| Crystal | Symmetry | System | Method | Remark | Result | experiment |
|---|---|---|---|---|---|---|
| LaCeO2 | P-6m2 | compare: mixture | PBEsol | - | volume in PBEsol 18.78 Å³ per atom; formation energy in PBEsol -2.753 eV per atom; largest moment on an atom in PBEsol 0.76 μB | - |
| YTe$_{3}$ | Cmcm | - | r2SCAN+D4 | - | calculated band gap 0.00 eV | - |
| In$_{2}$Ga$_{3}$AlAs$_{6}$ | P1 | - | r2SCAN+rVV10 | - | density 5.22 g/cm³; energy above competing phases 14 meV/atom; cohesive energy 3.47 eV/atom | - |
| delafossite CuFeO$_{2}$ | R$\bar{3}$m | - | r2SCAN | - | largest atomic moment 3.86 μB; magnetisation 0.00 T; lead of parallel spins over the best other order -34 meV per magnetic atom | ordered moment 4.4 μB (for Fe, by neutron diffraction), saturation moment per atom 1.25 μB (delafossite, rhombohedral, powder, in a saturating field, 8 K, pulsed-field magnetization) |
| In$_{3}$GaSe$_{3}$ | Pnnm | (100)-oriented surface | r2SCAN+rVV10 | - | surface energy 0.43 J/m2 | - |
| UO2(SO4) | P21/c | - | HSE06 | - | calculated least direct gap 4.21 eV | - |
| SrLa$_{16}$Au$_{24}$Al$_{7}$ | Cm | - | PBEsol | - | volume 23.5 Å³/atom | - |
| Lu2MgSiC | Cmcm | - | r2SCAN | - | energy of formation -0.46 eV/atom | - |
| Y6Hf7P14 | R-3 | (11-23) surface | r2SCAN | - | surface energy 0.95 J/m2 | - |
| W$_{7}$Zn | Cmme | - | r2SCAN | - | density 17.86 g/cm³; energy above competing phases 42 meV/atom; cohesive energy 7.11 eV/atom; states at Fermi level 0.36 per eV per atom | - |
| In$_{3}$SbSe$_{3}$ | Pm | (001)-oriented surface | r2SCAN+rVV10 | may be polar | surface energy 0.46 J/m2 | - |
| Zr$_{12}$CdTlC$_{6}$Te$_{4}$ | Amm2 | - | r2SCAN | - | volume 18.3 Å³/atom | - |
| Cs$_{2}$Ir$_{2}$Pt$_{2}$GeSiAs$_{2}$ | C2 | - | PBEsol | - | volume 23.5 Å³/atom | - |
| Nb$_{2}$FeAl$_{3}$ | Cmcm | - | r2SCAN, from the Fermi surface | - | mean plasma frequency 2.78 eV | - |
| Sr$_{3}$NiCu$_{2}$ | P$\bar{3}$m1 | - | r2SCAN | - | bulk modulus 26 GPa | - |
| Ca2GeO4 | Pbam | (111) surface | r2SCAN | - | surface energy 0.75 J/m2 | - |